Computed values

At the DFT-r2SCAN level, Sc3C4 in P4/mnc shows a shear modulus G of 91.2 GPa, a modulus of elasticity of 226 GPa, a transverse contraction ratio of 0.24, a crystal density of 3.59 g/cm³, a hydrostatic bulk modulus of 143 GPa and an A^U of 0.28. As measured, it has a bulk modulus of 144 GPa.